Calculated properties

| Crystal | Space group | Functional | Result | experimental value |
|---|---|---|---|---|
| tetragonal Sm₂Ti₂O₅S₂ | No. 139 | r2SCAN0 | unit cell dimension a 3.795 Å; c-axis length 23.052 Å | a = 3.819, c = 22.964 Å (diffraction) |
| orthorhombic CsSc(SeO₃)₂ | No. 62 | GGA-PBE | unit cell dimension a 18.102 Å; cell length b 5.683 Å; c-axis length 7.200 Å | a = 17.48, b = 5.604, c = 6.992 Å (298 K, diffraction, on the paper's own axes) |
| C15 ZrCr2 | Fd-3m | MS2 | unit cell dimension a 7.085 Å | a = 7.19 Å (C15, baked, X-ray diffraction) |
| HfAu2 | I4/mmm | rVV10 | unit cell dimension a 3.600 Å; c-axis length 8.878 Å | a = 3.52 Å (MoSi2 type) |
| AlB2-type zirconium diboride | - | BLYP | unit cell dimension a 3.186 Å; c-axis length 3.611 Å | a = 3.2, c = 3.5 Å (hexagonal) |
| bytízite (Cu₃SbSe₃) | - | B3LYP | unit cell dimension a 8.163 Å; cell length b 10.780 Å; c-axis length 7.359 Å | a = 7.987, b = 10.614, c = 6.837 Å (diffraction, on the paper's own axes) |
| tetragonal lutetium nickel borocarbide | No. 139 | r2SCAN+rVV10 | unit cell dimension a 3.431 Å; c-axis length 10.523 Å | a = 3.462 Å (298 K) |
| rhombohedral scandium chloride | No. 148 | SCAN | unit cell dimension a 6.387 Å; c-axis length 18.052 Å | a = 6.384, c = 17.78 Å (BiI3 type) |
| trigonal rubidium iron molybdate | No. 164 | optB88-vdW | unit cell dimension a 5.728 Å; c-axis length 7.356 Å | a = 5.69, c = 7.48 Å |
| orthorhombic magnesium indium sulfide | No. 74 | r2SCAN+D3 | unit cell dimension a 7.628 Å; cell length b 7.539 Å; c-axis length 10.681 Å | - |
| Ba3Dy2P4S16 | Pbcn | r2SCAN+D4 | unit cell dimension a 19.138 Å; cell length b 10.268 Å; c-axis length 12.621 Å | a = 19.112, b = 10.265, c = 12.602 Å (293 K, diffraction, on the paper's own axes) |
| rhombohedral sodium lutetium sulfide | No. 166 | vdW-DF3-opt2 | unit cell dimension a 3.869 Å; c-axis length 19.704 Å | a = 3.887, c = 19.706 Å (293 K, diffraction) |
| cubic Co₂FeGa | No. 225 | OFR2 | unit cell dimension a 5.644 Å | a = 5.751 Å (powder X-ray diffraction) |
| tetragonal thorium oxytelluride | No. 129 | MS2 | unit cell dimension a 4.114 Å; c-axis length 7.495 Å | a = 4.128, c = 7.558 Å (diffraction) |
| zincblende boron arsenide | - | vdW-DF3-opt2 | unit cell dimension a 4.790 Å | a = 4.777 Å (cubic, 298 K) |
| orthorhombic Ba₅In₄Te₄S₇ | No. 44 | HSE06+D3 | unit cell dimension a 4.337 Å; cell length b 38.445 Å; c-axis length 7.241 Å | a = 4.376, b = 39.11, c = 7.345 Å (293 K, diffraction, on the paper's own axes) |
| monoclinic europium oxysulfate | No. 15 | r2SCAN0 | unit cell dimension a 13.752 Å; cell length b 4.162 Å; c-axis length 8.066 Å; angle between the a and c axes 107.41 deg | - |
| Th3P4-type La₃Te₄ | - | MS2 | unit cell dimension a 9.589 Å | a = 9.626 Å (cubic Th3P4 type, 300 K, powder XRD Rietveld) |
| chalcopyrite cadmium germanium phosphide | No. 122 | HSE06+D3 | unit cell dimension a 5.690 Å; c-axis length 10.691 Å | a = 5.74, c = 10.776 Å (chalcopyrite, 298 K) |
| Cu3Au-type ScPt₃ | - | revPBE | unit cell dimension a 4.025 Å | a = 3.954 Å (diffraction) |
| AuCu3-type LuPt₃ | - | r²SCAN | unit cell dimension a 4.052 Å | a = 4.027 Å (diffraction) |
| NaBaP3O9 | P212121 | HSE | unit cell dimension a 5.853 Å; cell length b 11.160 Å | a = 5.785, b = 11.055, c = 12.278 Å (diffraction, on the paper's own axes) |
| GdAlO3 perovskite | Pnma | r²SCAN | unit cell dimension a 5.307 Å; cell length b 7.444 Å; c-axis length 5.247 Å | a = 5.305, b = 7.449, c = 5.254 Å (295 K, diffraction, on the paper's own axes) |
| copper aluminate spinel | - | r2SCAN0 | unit cell dimension a 8.032 Å | a = 8.086 Å (partly inverse spinel, inversion parameter 0.20) |